## cubic cesium lead trichloride
PBE results
hole conductivity effective mass (directional harmonic mean): 0.224 mₑ

## diamond cubic elemental tin
PET-OMAD-S (machine-learned potential) results
Voigt–Reuss–Hill shear modulus: 18.45 GPa
E$_{VRH}$: 48.25 GPa
C$_{11}$: 57.76 GPa
C$_{12}$: 33.81 GPa
C$_{44}$: 24.65 GPa
experiment: C11 69 GPa (gray tin, 300 K), C12 29 GPa (diamond), C44 36.2 GPa (semiconducting form); Sn (I41/amd): shear modulus 18.4 GPa (cast); Sn (β, I41/amd): Young's modulus 50 GPa (298 K)

## titania, (001) slab, around 9 angstroms thick, outermost oxygen swapped out for sulfur
PBE results
E$_{vac}$ − E$_{VBM}$: 6.13 eV

## ordered In$_{0.5}$Ga$_{0.5}$N(010) slab (space group Pmc2$_1$, No. 26), film thickness 5.8 Å
SevenNet-0 (machine-learned potential) results
specific surface energy: 1.15 J m-2

## KC(100) slab (space group Immm, No. 71), film thickness 7.0 Å
PBEsol results
E$_{vac}$ − E$_{VBM}$: 3.86 eV

## CuPt-ordered Ga2PAs (space group R3m), (11-20) surface, 4.0 Å film
revPBE results
E$_{vac}$ − E$_{CBM}$: 3.59 eV

## BiSbSe$_2$Te (space group C2/m, No. 12)
PBE0@PBE results
calculated band gap E$_g$: 1.11 eV
experiment: BiSbSe2Te (alloy, R-3m): band gap 0.26 eV (5 K, onset of infrared transmittance)

## platinum ditelluride, (10-10) slab, roughly 10 angstroms thick
PBE results
lattice constant a: 4.086 Å
cell length b: 5.371 Å
mean nearest-neighbour distance: 2.671 Å
thickness d from the bottommost to the topmost atom: 9.090 Å